Within vdW-DF, HgSnS₂ (P6̄m2) is found to have an electronic density of states near the Fermi level (within about 0.2 eV) of 0.143 states/eV per atom. Experimentally, Ru2FeSn (Fm-3m) has an ordered moment of 3.16 μB (for Fe, 15 K, neutron powder diffraction). Within DFT-PBEsol, Ru2FeSn (Fm-3m) is found to have an electronic density of states near the Fermi level (within about 0.2 eV) of 0.597 states/eV per atom, a ⟨vF⟩ of 3.561 10⁵ m/s, a spin polarization near EF of 56.74 % and a highest spin magnetic moment among all atomic sites of 3.103 μ_B. Within DFT-PBEsol, AgCu₄Al₅ (C2/m) (under uniaxial strain of +3.6% in the [010] direction) is found to have an electronic density of states near the Fermi level (within about 0.2 eV) of 0.220 states/eV per atom. AuScH4 (Cmmm) (on the lattice of AuGaH4) was studied in PBE+D3(BJ), where its electronic density of states near the Fermi level (within about 0.2 eV) equals 0.172 states/eV per atom. SnVS₂Se₂ (P3̄m1) was studied in DFT-PBE, where its electronic density of states near the Fermi level (within about 0.2 eV) equals 0.269 states/eV per atom, its spin polarization near EF equals 76.83 % and its highest spin magnetic moment among all atomic sites equals 1.487 μ_B. Within WC, CoMn (R3̄m) (remark: doubtful) is found to have an electronic density of states near the Fermi level (within about 0.2 eV) of 1.665 states/eV per atom and a highest spin magnetic moment among all atomic sites of 0.064 μ_B. Within DFT-PBEsol, ruthenium tetraboride (Pnnm) (under uniaxial strain of +2.4% in the [100] direction) is found to have an electronic density of states near the Fermi level (within about 0.2 eV) of 0.284 states/eV per atom. NbIrAl2 (I-4m2) was studied in DFT-r2SCAN, where its electronic density of states near the Fermi level (within about 0.2 eV) equals 0.567 states/eV per atom and its ⟨vF⟩ equals 3.544 10⁵ m/s. Within r²SCAN+rVV10, IrPd₃Si₄ (Pm) (external pressure of 8 GPa) is found to have an electronic density of states near the Fermi level (within about 0.2 eV) of 0.210 states/eV per atom. NiCu₅ (P4/mmm) (under uniaxial strain of -0.5% in the [100] direction) was studied in DFT-PBE, where its electronic density of states near the Fermi level (within about 0.2 eV) equals 0.478 states/eV per atom, its energy difference ΔE with respect to the unstrained lattice equals 0.110 meV/atom and its uniaxial stress (tension positive) equals -0.528 GPa. BaYCu₂O₅ (P4/mmm) (-2.25% biaxial strain parallel to (001)) was studied in DFT-PBE, where its electronic density of states near the Fermi level (within about 0.2 eV) equals 0.512 states/eV per atom and its average of the two in-plane principal stresses (tension taken as positive) equals -7.415 GPa. Sb3GaAs4 (P3m1) (at 2 GPa) was studied in optB88-vdW, where its electronic density of states near the Fermi level (within about 0.2 eV) equals 0.280 states/eV per atom. Within DFT-r2SCAN, AlB2-type scandium diboride (external pressure of 12 GPa) is found to have an electronic density of states near the Fermi level (within about 0.2 eV) of 0.269 states/eV per atom and a ⟨vF⟩ of 6.465 10⁵ m/s. Within DFT-PBEsol, rock salt niobium(IV) carbide (Fm3̄m) (+0.8% biaxial strain parallel to (001)) is found to have an electronic density of states near the Fermi level (within about 0.2 eV) of 0.367 states/eV per atom, a ⟨vF⟩ of 8.101 10⁵ m/s, an energy difference ΔE with respect to the unstrained lattice of 3.215 meV/atom and an average of the two in-plane principal stresses (tension taken as positive) of 6.067 GPa. Within PBE+D3(BJ), KCuF₂ (P4/mmm) (remark: doubtful) is found to have an electronic density of states near the Fermi level (within about 0.2 eV) of 0.181 states/eV per atom. Fe4CoPtNi4 (Pm) was studied in DFT-PBE, where its electronic density of states near the Fermi level (within about 0.2 eV) equals 0.783 states/eV per atom, its spin polarization near EF equals -54.56 % and its highest spin magnetic moment among all atomic sites equals 2.810 μ_B. Within DFT-r2SCAN, Pb₂SbTaO₆ (P4/mmm) (external pressure of 8 GPa) is found to have an electronic density of states near the Fermi level (within about 0.2 eV) of 0.206 states/eV per atom. Ti2PtPdSi4 (Pm) (at 2.5 GPa) was studied in DFT-r2SCAN, where its electronic density of states near the Fermi level (within about 0.2 eV) equals 0.370 states/eV per atom. rock salt tantalum monocarbide (Fm3̄m) (under uniaxial strain of +2% in the [111] direction) was studied in DFT-PBE, where its electronic density of states near the Fermi level (within about 0.2 eV) equals 0.325 states/eV per atom, its ⟨vF⟩ equals 9.294 10⁵ m/s, its energy difference ΔE with respect to the unstrained lattice equals 5.385 meV/atom and its uniaxial stress (tension positive) equals 8.292 GPa. AuBiTeSe (R3m) was studied in DFT-PBE, where its electronic density of states near the Fermi level (within about 0.2 eV) equals 0.307 states/eV per atom and its ⟨vF⟩ equals 7.030 10⁵ m/s. Ta₂CN (P4/nmm) (+2% biaxial strain parallel to (100)) was studied in WC, where its electronic density of states near the Fermi level (within about 0.2 eV) equals 0.359 states/eV per atom, its energy difference ΔE with respect to the unstrained lattice equals 15.97 meV/atom and its average of the two in-plane principal stresses (tension taken as positive) equals 11.44 GPa. Within DFT-PBEsol, KTiPCl (R3m) (remark: doubtful) is found to have an electronic density of states near the Fermi level (within about 0.2 eV) of 0.477 states/eV per atom and a spin polarization near EF of 85.00 %. In experiments on Pd (Fm-3m), the shear modulus is 43 GPa (polycrystal, coarse-grained, fully dense) and the Young's modulus is 113 GPa (polycrystal, 291 K, cast, static or longitudinal vibrations). hexagonal close-packed palladium was studied in DFT-PBEsol, where its electronic density of states near the Fermi level (within about 0.2 eV) equals 2.295 states/eV per atom, its ⟨vF⟩ equals 2.522 10⁵ m/s, its Hill shear modulus equals 44.31 GPa, its Young's modulus (Voigt–Reuss–Hill average) equals 123.9 GPa, its C11 equals 278.2 GPa and its C12 equals 189.5 GPa. Within PBE+D3(BJ), Sb₂Se₂Te (R3m) (at the lattice parameters of Ga₂Se₂Te) is found to have an electronic density of states near the Fermi level (within about 0.2 eV) of 0.216 states/eV per atom. Pd4PtGe (P-6m2) (on the lattice of Co4PtGe) was studied in TPSS, where its electronic density of states near the Fermi level (within about 0.2 eV) equals 0.557 states/eV per atom. Within DFT-PBE, zirconium monocarbide (P6₃/mmc) is found to have an electronic density of states near the Fermi level (within about 0.2 eV) of 0.102 states/eV per atom. IrCo₃ (Pm3̄m) was studied in DFT-PBE, where its electronic density of states near the Fermi level (within about 0.2 eV) equals 1.498 states/eV per atom, its ⟨vF⟩ equals 2.730 10⁵ m/s, its spin polarization near EF equals -33.68 % and its highest spin magnetic moment among all atomic sites equals 1.577 μ_B. IrPt (P3̄m1) was studied in vdW-DF-cx, where its electronic density of states near the Fermi level (within about 0.2 eV) equals 1.475 states/eV per atom. Within DFT-PBEsol, a 2D sheet of VSSe (remark: doubtful) is found to have an electronic density of states near the Fermi level (within about 0.2 eV) of 0.722 states/eV per atom and a highest spin magnetic moment among all atomic sites of 0.320 μ_B. La₂WS₆ (R3̄) was studied in WC (remark: doubtful), where its electronic density of states near the Fermi level (within about 0.2 eV) equals 0.159 states/eV per atom. Pt₂Se₃Te (P3m1) (-2.4% biaxial strain parallel to (0001)) was studied in DFT (LDA), where its electronic density of states near the Fermi level (within about 0.2 eV) equals 0.548 states/eV per atom. NiCo2Ge (Fm-3m) was studied in DFT-PBE, where its electronic density of states near the Fermi level (within about 0.2 eV) equals 1.200 states/eV per atom, its ⟨vF⟩ equals 2.394 10⁵ m/s, its spin polarization near EF equals -57.32 % and its highest spin magnetic moment among all atomic sites equals 0.998 μ_B.